Computed values

DFT-HSE06 predicts that monoclinic Na2Sr3PbO6 (C2/m, No. 12) has a theoretical band gap of 2.88 eV.
GW (G₀W₀@r2SCAN) predicts that tetragonal GeS2 (germanium disulphide) (P4_2/nmc, No. 137) has a theoretical band gap of 2.74 eV. As measured, GeS2 (phase not stated) has a band gap of 3.4 eV.
DFT-HSE06 predicts that orthorhombic LiPtInO4 (Imma, No. 74) has a theoretical band gap of 3.32 eV.
r2SCAN+U gives tetragonal Cs2UOBr5 (I4mm, No. 107) a theoretical band gap of 2.22 eV.
DFT-HSE06 gives monoclinic C4H16ClN8NpO6 (C2/c, No. 15) a theoretical band gap of 4.24 eV.
r2SCAN+rVV10 gives rhombohedral Hg3In2Se5S (R3, No. 146) a theoretical band gap of 0.55 eV.
DFT-HSE06 gives RbTaN2 (I-42d) a theoretical band gap of 3.46 eV. In experiments on RbTaN2 (Pbca), the band gap is 2.5 eV (powder, diffuse reflectance).
DFT-r2SCAN gives orthorhombic Y7GaS5 (Cmcm, No. 63) a theoretical band gap of 0.00 eV.
DFT-HSE06 gives rhombohedral Rb4CeU3Te8 (R-3m, No. 166) a theoretical band gap of 0.94 eV.
DFT-HSE06 gives Tl3AgU2S6 (C2/m) a theoretical band gap of 2.14 eV.
DFT-r2SCAN gives tetragonal Ce2RuZn4 (P4/nmm, No. 129) a theoretical band gap of 0.00 eV.
DFT-HSE06 gives rhombohedral NaGa3Te5 (R32, No. 155) a theoretical band gap of 1.87 eV.
DFT-HSE06 gives orthorhombic Fe5O7F3 (Pmn2_1, No. 31) a theoretical band gap of 1.32 eV.
DFT-HSE06 predicts that NiTeS (P3m1) has a theoretical band gap of 0.00 eV.
r2SCAN+rVV10 gives CsCdAsBr6 (P312) a theoretical band gap of 3.36 eV.
DFT-HSE06 predicts that tetragonal TbCrO4 (terbium chromate(V)) (I4_122, No. 98) (remark: 4f levels left out) has a theoretical band gap of 2.01 eV.
DFT-HSE06 predicts that monoclinic TbErO2(O2) (Cm, No. 8) (remark: 4f levels left out) has a theoretical band gap of 5.72 eV.
DFT-HSE06 gives monoclinic LaRhTiO6 (C2, No. 5) a theoretical band gap of 1.73 eV.
DFT-r2SCAN gives cubic Laves phase YbRh2 a theoretical band gap of 0.00 eV.
DFT-HSE06 predicts that GdMoO5 (P21/c) has a theoretical band gap of 3.77 eV.
DFT-HSE06 gives trigonal Am2CmN3 (P-3m1, No. 164) a theoretical band gap of 0.00 eV.
DFT-HSE06 predicts that CsTl2ClF2 (P21/m) has a theoretical band gap of 4.05 eV.
DFT-HSE06 predicts that monoclinic Ba2FeScO5 (P2_1/m, No. 11) has a theoretical band gap of 4.02 eV.
DFT-HSE06 gives monoclinic CuPtO4 (P2_1/c, No. 14) a theoretical band gap of 0.16 eV.